First-principles data

With GGA-PBEsol, we obtain for RhCuAl2 (space group C2/m) a K_0 of 153 GPa.
With PET-OMat-S (machine-learned potential), we obtain for ThCoPb (space group P-62m) a K_0 of 103 GPa.
Calculations on TaNbP2 (space group Pc) with PET-OMAD-S (machine-learned potential) yield a K_0 of 189 GPa.
With MACE-MPA-0 (machine-learned potential), we obtain for SnSi3O8 (space group P2) a K_0 of 268 GPa.
Calculations on PbSi2GeSn2 (space group P3m1) with PET-OMat-S (machine-learned potential) yield a K_0 of 46 GPa.
With MACE-MPA-0+D3(BJ) (machine-learned potential), we obtain for Hf2SiGeO8 (space group P-1) a K_0 of 215 GPa.
With SevenNet-l3i5 (machine-learned potential), we obtain for MgCdZn2O4 (space group P3m1) a K_0 of 115 GPa.
With PET-OMat-S (machine-learned potential), we obtain for PdAgCuIn (space group P3m1) a K_0 of 91 GPa.
Calculations on In8As3PSb4 (space group P3m1) with PET-OMAD-S (machine-learned potential) yield a K_0 of 46 GPa.
With LDA, we obtain for WMo2Si6 (space group C222) a K_0 of 231 GPa.
With SevenNet-l3i5 (machine-learned potential), we obtain for MnFeNi (space group I4mm) a K_0 of 371 GPa.
Calculations on Ti3CN2 (space group P21/m) with GFN1-xTB (tight binding) yield a K_0 of 244 GPa.
Calculations on InAlO3 (space group Cm) with SevenNet-0 (machine-learned potential) yield a K_0 of 96 GPa.
With MACE-MPA-0+D3(BJ) (machine-learned potential), we obtain for ScTaN2O (space group Cmmm) a K_0 of 138 GPa.
With GGA-PBE, we obtain for BaSrZnTeO6 (space group F-43m) a K_0 of 112 GPa.
Experimentally, ZnO (wurtzite (B4), P63mc) has a bulk modulus of 144 GPa (ultrasonic pulse technique). Calculations on B3 ZnO with rigid-ion Morse (force field) yield a K_0 of 152 GPa.
With GGA-PBE, we obtain for CaAg (space group R-3m) a K_0 of 36 GPa.
With PET-OMat-S (machine-learned potential), we obtain for TaNS (space group P4/nmm) a K_0 of 201 GPa.
Calculations on Y2AlSnGe2 (space group C2/m) with PET-MAD-S 1.6 (machine-learned potential) yield a K_0 of 73 GPa.
With PET-OMat-S (machine-learned potential), we obtain for IrNi3Ge2Si2 (space group Pm) a K_0 of 158 GPa.
When Ge (Fd-3m) is measured, the bulk modulus is 75 GPa (diamond, 300 K). With Tersoff (force field), we obtain for diamond-cubic Ge a K_0 of 76 GPa.
With GGA-PBEsol, we obtain for SnSi3CGe3 (space group Cm) a K_0 of 89 GPa.
Calculations on CdAsSe3 (space group R-3) with rVV10 yield a K_0 of 31 GPa.
With MACE-MPA-0+D3(BJ) (machine-learned potential), we obtain for CaSn3Se2S2 (space group P4/mmm) a K_0 of 56 GPa.